DFT results

Crystal  Symmetry  Theory  Volume [Å³/atom]  experiment
GaVTiC  No. 164  DFT (r2SCAN)  12.7  -
MoNaN2  No. 61  DFT (r2SCAN)  14.9  -
ZnNa2Br4  No. 62  r2SCANh  29.7  volume 29.81 Å³/atom (diffraction)
PtSn11O24  Pmmm  DFT (r2SCAN)  12.0  -
WSn11Sr4O16  No. 1  DFT (r2SCAN)  18.5  -
Lu2SI2  No. 166  r2SCAN+rVV10  27.8  -
Ca2OsSi2  C2/m  DFT (r2SCAN)  20.7  -
beta-FeSe  No. 129  r2SCAN+rVV10  21.0  volume 19.65 Å³/atom (293 K, diffraction)
Bi6Sr4O19  No. 197  r2SCANh  15.7  -
Ag2GaAlS4  I-4  DFT (r2SCAN)  21.4  -
Sm2O2Te  I4/mmm  DFT (r2SCAN)  20.5  volume 20.23 Å³/atom (diffraction)
rock-salt NdTe  -  r2SCAN+rVV10  31.9  volume 30.50 Å³/atom (diffraction)
o-MAX AlMo2TiC2  -  DFT (r2SCAN)  12.1  -
IrLi  No. 187  DFT (r2SCAN)  13.3  volume 13.36 Å³/atom (diffraction)
Cu4HfTe4  P-43m  DFT (r2SCAN)  24.7  -
Cd7Ag16CaSi8S32  No. 8  r2SCANh  22.4  -
La6P2Se3S  No. 12  DFT (r2SCAN)  27.8  -
ReUB3  No. 194  DFT (r2SCAN)  11.3  volume 11.40 Å³/atom (diffraction)
Hg2Ca  No. 191  r2SCAN+rVV10  24.5  -
HfZr3N4  Pm-3m  DFT (r2SCAN)  11.9  -
PbAs2O6  No. 162  DFT (r2SCAN)  12.7  -
BeZr4N2  No. 63  DFT (r2SCAN)  15.0  -
Y2RhGa  Fm-3m  r2SCAN+rVV10  21.2  -
Co3Ca2O8  No. 12  DFT (r2SCAN)  11.0  -
AlZn5La2  No. 38  DFT (r2SCAN)  20.4  -
Bi2O2Te  No. 139  r2SCAN+rVV10  20.0  -
RaCu2GeS4  P3121  hybrid DFT (HSE06)  22.6  -
TaXe8I7F56  I4  r2SCAN+rVV10  16.7  -
rhombohedral Bi2Te3  -  r2SCAN+D4  35.4  volume 33.95 Å³/atom (diffraction)
MgS2O7  P-1  hybrid DFT (HSE06)  13.8  -
Cd4GeS6  No. 9  r2SCAN+rVV10  23.3  volume 23.09 Å³/atom (diffraction)
IrFe5Si2  No. 115  OFR2  11.3  -